Crystal  Symmetry  System  Functional  Remark  Result  expt.
tetragonal RuTiSr2O6  P4/mmm, no. 123  (100) plane strained biaxially by +1.2%  DFT (PBEsol)  -  D(E) averaged from about 0.2 eV below to about 0.2 eV above E_F 0.345 states/eV per atom; spin polarisation near the Fermi level 18.57 %; highest spin magnetic moment among all atomic sites 0.379 Bohr magnetons  -
rhombohedral LuYSe2F2  R-3m, no. 166  (0001) plane strained biaxially by -0.8%  MACE-MPA-0 (machine-learned potential)  -  strain energy per atom 1.343 meV atom⁻¹; ⟨σ_∥⟩ (tension positive) -1.270 GPa  -
K2ClBr  P4/mmm  -  SCAN  -  effective mass of electrons 0.41 m₀  -
orthorhombic ZrHfO4  Pban, no. 50  -  SevenNet-0 (machine-learned potential)  -  mean atomic volume 11.5 Å³ per atom  -
monoclinic Hg2SO4  P2/c, no. 13  -  vdW-DF2  -  mean atomic volume 18.1 Å³ per atom  volume = 16.59 Å³/atom (295 K, diffraction)
Zn4HfSiO8  I-4  -  r2SCAN meta-GGA  doubtful: it includes the strain energy of another functional's geometry  formation energy from the elements -2.33 eV atom⁻¹  -
monoclinic BaLiB3S6  Cc, no. 9  (001) plane strained biaxially by +1%  DFT (PBE)  -  calculated smallest direct gap 2.907 eV  -
cubic perovskite SrNbO3  Pm-3m  -0.5% uniaxial strain along [110]  PET-OMAD-S (machine-learned potential)  without LO-TO splitting  highest Γ-point phonon frequency 617 cm⁻¹  -
tetragonal Pb2Ru2Th  I4/mmm, no. 139  -  AM05  -  D(E) averaged from about 0.2 eV below to about 0.2 eV above E_F 0.527 states/eV per atom  -
PbAl2HfO6  R32  -  DFT (PBEsol)  -  formation energy from the elements -2.58 eV atom⁻¹  -
trigonal WVN2  P3m1, no. 156  -  DFT (PBEsol)  -  D(E) averaged from about 0.2 eV below to about 0.2 eV above E_F 0.684 states/eV per atom; average band velocity magnitude at E_F 2.279 10⁵ m/s; spin polarisation near the Fermi level 37.26 %; highest spin magnetic moment among all atomic sites 0.491 Bohr magnetons  -
beta-cristobalite SiO2  I-42d, no. 122  under 5 GPa  DFT (PBEsol)  doubtful: it relaxed to a cell whose proportions differ from the given one's by over 8%  mean atomic volume 11.7 Å³ per atom  SiO2 (P3121) at ambient pressure: volume = 12.58 Å³/atom (diffraction)
rhombohedral BiNa2SbO6  R3, no. 146  -  SCAN  -  mean atomic volume 13.5 Å³ per atom  -
orthorhombic AlPS4  I222, no. 23  (001) in-plane biaxial strain of +2.4%, no out-of-plane cell relaxation  DFT-LDA  without LO-TO splitting  highest Γ-point phonon frequency 575 cm⁻¹  -
rhombohedral Al2InScO6  R3, no. 146  -  DFT (PBEsol)  -  cell length a 5.105 Å; unit-cell edge length c 13.26 Å; density 5.155 g/cm3; average nearest-neighbor distance ⟨d_NN⟩ 1.924 Å; shortest center-to-vertex distance in the Sc coordination polyhedron 2.058 Å; distance from Sc to its farthest first-shell neighbor 2.191 Å  -
orthorhombic Ti4Si3Ge  Pmmm, no. 47  (010) plane strained biaxially by -1%  DFT (PBEsol)  -  calculated electronic band gap 0.00 eV  -
monoclinic Cr3Nb2Ti3N8  Pm, no. 6  -  DFT (PBE)  -  D(E) averaged from about 0.4 eV below to about 0.4 eV above E_F 0.424 states/eV per atom; spin polarisation near the Fermi level -1.93 %; highest spin magnetic moment among all atomic sites 2.213 Bohr magnetons  -
orthorhombic SnGeO4  Pnc2, no. 30  -  LAK  -  mean atomic volume 10.7 Å³ per atom  -
monoclinic NbTa3O10  Pm, no. 6  -  DFT (PBEsol)  -  mean atomic volume 13.8 Å³ per atom  -
trigonal CrTa2C3  P-3m1, no. 164  -  PET-OMat-S (machine-learned potential)  without LO-TO splitting  highest Γ-point phonon frequency 626 cm⁻¹  -
tetragonal Ni2ThP2  P4/nmm, no. 129  -  DFT (PBEsol)  without LO-TO splitting  highest Γ-point phonon frequency 347 cm⁻¹  -
orthorhombic CdCl2  Pnnm, no. 58  -  PET-OMat-S (machine-learned potential)  -  formation energy from the elements -1.25 eV atom⁻¹  CdCl2 (C19, R-3m): formation enthalpy = -391.5 kJ/mol, or -1.353 eV/atom (298.15 K)
Na2Au2PbGe  Cm  +1.5% biaxial strain in the (001) plane  PBE+D3(BJ)  -  D(E) averaged from about 0.2 eV below to about 0.2 eV above E_F 0.279 states/eV per atom  -
2H-GaAs  -  -  Tersoff (force field)  -  mean atomic volume 22.6 Å³ per atom  GaAs (F-43m): volume = 22.59 Å³/atom (diffraction)